Calculated properties

* AgRhO3 (P-1, triclinic): r2SCANh (remark: the magnetic order is undecided) net magnetization 0.00 μ_B/atom
* Ca2Zr3O8 (P-1, triclinic), (201) slab: r2SCAN meta-GGA surface formation energy 0.94 J m-2
* AgPaO3 (R-3c, rhombohedral), (10-14) slab: r2SCAN meta-GGA surface formation energy 1.03 J m-2
* Na8Al6HSi6O26F (P1, triclinic): HSE06 hybrid DFT calculated energy gap 4.96 eV
* HgZn3S4 (P63mc, hexagonal): r2SCAN+rVV10 net magnetization 0.00 μ_B/atom
* CsTiV2W8Si22N44 (Pm, monoclinic): r2SCAN meta-GGA compression modulus 73 GPa
* CaY4N4 (R3m): r2SCAN meta-GGA mean atomic volume 17.1 Å3/atom
* monoclinic Ta6S, (001) slab: r2SCAN meta-GGA surface formation energy 1.91 J m-2
* RbMnAs (P4/nmm, tetragonal), (001) slab: r2SCAN+rVV10 surface formation energy 0.17 J m-2
* CaMg3Te4 (P-3m1): r2SCAN+rVV10 rigidity modulus 7 GPa, E 20 GPa
* InCrNbO7 (P-3, trigonal): r2SCANh mean atomic volume 13.9 Å3/atom
* Chevrel phase CdMo6S8: r2SCAN meta-GGA E_form -0.79 eV atom⁻¹
* Cs2La2Ti3O10 (I4/mmm): r2SCAN meta-GGA E_form -3.28 eV atom⁻¹
* MgCdHfO4 (P4122, tetragonal): a hybrid's calculation of manganese's light (HSE06 ΔSCF on r2SCAN+U's structure, scaled to measurement) emission energy Eem of Mn²⁺ 1.7 eV
* (H3O)3(N2O5)(NO3)3 (P1, triclinic): r2SCAN+rVV10 calculated energy gap 3.53 eV
* 2H-TaS2 (P63/mmc, hexagonal), spin-paired calculation: r2SCAN+rVV10 E_form -1.20 eV atom⁻¹ [expt.: TaS2 (P63/mmc): formation enthalpy -354 kJ/mol (powder, Kubaschewski's thermochemical tables)]
* CuGaSnSeS3 (Pc): HSE06 hybrid DFT calculated direct gap Eg^dir 2.05 eV, calculated band gap with SOC 2.02 eV, ρ 4.31 g/cm3, decomposition energy ΔEd (compound minus competing phases) 40 meV/atom
* pyrite-type CdSe2 (Pa-3): r2SCAN+rVV10 net magnetization 0.00 μ_B/atom
* RhPt2Hg2Ga2 (I4/mmm, tetragonal): DFT (PBEsol) mean atomic volume 16.1 Å3/atom
* Cr12FeSi26 (I4/m, tetragonal): r2SCAN meta-GGA E_form -0.24 eV atom⁻¹
* SrCuAl3 (I4mm): r2SCAN meta-GGA rigidity modulus 46 GPa, E 112 GPa
* Ca3Cd2As2S2 (R-3m): r2SCAN+rVV10 ρ 4.38 g/cm3, decomposition energy ΔEd (compound minus competing phases) 38 meV/atom, energy of cohesion 3.88 eV atom⁻¹
* Ta5O8 (P4/m, tetragonal): r2SCAN+rVV10 E_form -2.66 eV atom⁻¹
* Mo9S2 (I4/mmm, tetragonal): r2SCAN+rVV10 net magnetization 0.00 μ_B/atom